Computed values

crystal  space group  case  theory  remark  mean atomic volume [A^3/atom]  measured
Nb$_2$Fe  P$\bar{3}$m1  -  hybrid DFT (HSE06)  doubtful: a missing or small moment may come from starting with too little spin, or none  15.2  -
bct elemental silicon  I4/mmm  at p = 6 GPa  SCC-DFTB (tight binding)  -  20.3  Si (Fd-3m) at ambient pressure: volume = 20.02 Å³/atom (diffraction)